We ran r²SCAN on In2AlSb3 (I4/mmm) (-3% uniaxial strain along [110]) and found that its V/N is 26.2 Å³/atom. When AgC2N3 (Cmcm) (uniaxial strain ∥ [001]: +2%) is calculated with r²SCAN, the mean transverse normal strain is -0.753 %. When AlHO5Te (C2/c) is calculated with PBEsol, the theoretical smallest valence-to-conduction band gap at the same k-point is 1.508 eV. We ran TM on the tantalum ruthenium silicide Ta2RuSi2 (P4/mbm) and found that its theoretical electronic band gap is 0.00 eV. We ran optPBE-vdW on BaSrPbF6 (Imm2) (+2% uniaxial strain along [100], other dimensions held) and found that its theoretical electronic band gap is 4.99 eV. We ran HSE06 on the Zr-Ti-Mo compound Zr2TiMo9 (Immm) and found that its theoretical electronic band gap is 0.00 eV. When the Ti-Co-Sn compound TiCo2Sn (P4/mmm) (biaxially strained by +1% in the (001) plane, cell otherwise fixed) is calculated with PBEsol, the lowest zone-centre optic mode frequency (negative when imaginary) is 132.2 cm-1. We ran rev-vdW-DF2 on the rubidium manganese antimonide RbMnSb (P4/nmm) and found that its crystallographic density Dx is 4.815 g/cm3, its average nearest-neighbor distance is 3.027 Å, its a-axis lattice constant is 4.608 Å, its lattice parameter c is 8.517 Å and its mean bond length between the Sb site and its 4 nearest neighbours is 2.749 Å. When RbMnSb (P4/nmm) is measured, a = 4.733, c = 8.464 Å (diffraction). We ran SG4 on C18H8N4O2 (C2/m) and found that its harmonic mean of the directional hole effective masses is 1.903 m_0. We ran PBEsol on the Ru-Co-Ni-Al compound Ru3Co2NiAl2 (P4/mmm) and found that its net magnetization is 0.28 μB per atom. We ran MACE-MPA-0 (machine-learned potential) on Cu6SnO8 (Fm-3m) and found that its V/N is 13.4 Å³/atom. We ran PBEsol on FeV2S4 (C2/m) and found that its a-axis lattice constant is 11.83 Å, its lattice constant b is 3.142 Å, its lattice parameter c is 5.696 Å, its crystallographic density Dx is 4.978 g/cm3, its average nearest-neighbor distance is 2.265 Å and its β (conventional cell) is 115.7 °. When the Fe-Ir-Al compound FeIr6Al (P4/mmm) (magnetic configuration: parallel) is calculated with PBEsol, the near-Fermi-level density of states (DOS, window half-width ≈ 0.4 eV) is 0.965 states/eV per atom, the spin polarization P close to the Fermi level is 15.05 % and the highest spin moment of any atom is 2.298 μB. We ran r²SCAN on the Mg-Pd-Al compound Mg2PdAl (P6_3/mmc) and found that its enthalpy of formation is -0.51 eV/atom. When the cesium strontium bismuth oxide CsSr2BiO5 (Immm) is calculated with LAK, the enthalpy of formation is -2.14 eV/atom. We ran LDA on the sodium aluminum sulfide NaAlS2 (P-3m1) and found that its static dielectric constant κ is 10.9. When cubic CNb (under biaxial strain of -1.6% in the (110) plane) is calculated with PBEsol, the near-Fermi-level density of states (DOS, window half-width ≈ 0.2 eV) is 0.352 states/eV per atom, the average Fermi velocity is 8.246 10⁵ m/s, the strain energy per atom is 11.77 meV atom⁻¹ and the average in-plane stress (tensile positive) is -11.15 GPa. When Ca3SnSe4 (P4/mmm) is calculated with vdW-DF-cx, the theoretical electronic band gap is 0.52 eV. When the Mo-Ni compound Mo7Ni (Im-3m) is calculated with PBEsol, the Voigt-Reuss-Hill Poisson ratio ν_VRH is 0.322, the isotropic aggregate VP is 6.360 km s⁻¹, the transverse wave speed cT in a polycrystalline solid is 3.258 km s⁻¹ and the Debye temperature ΘD from the average sound velocity is 442.7 K. When the Rh-Co-Ni-Pt compound RhCoNi2Pt2 (P1) (in the RhCoNi2Ag2 lattice) is calculated with PBEsol, the average nearest-neighbor distance is 2.546 Å and the mean bond length between the Pt site and its 12 nearest neighbours is 2.686 Å. When the barium strontium copper arsenide Ba2SrCu3As3 (R32) is calculated with HSE06 (remark: doubtful), the theoretical smallest valence-to-conduction band gap at the same k-point is 0.621 eV. We ran PBEsol on the Ru-Ni-Cu-Al compound RuNiCu3Al5 (P4mm) (remark: doubtful) and found that its transverse wave speed cT in a polycrystalline solid is 3.542 km s⁻¹ and its Debye temperature ΘD from the average sound velocity is 503.1 K. When the Sc-Ni-Ga compound ScNiGa (P-62m) (uniaxial strain ∥ [1-100]: -1.5%) is calculated with r²SCAN, the theoretical electronic band gap is 0.00 eV. We ran PBEsol on antiperovskite Ba3OSn (Pm-3m) (under 2 GPa pressure) and found that its V/N is 30.0 Å³/atom. When Ba3OSn (Pm-3m) at ambient pressure is measured, the volume is 32.34 Å³/atom (diffraction).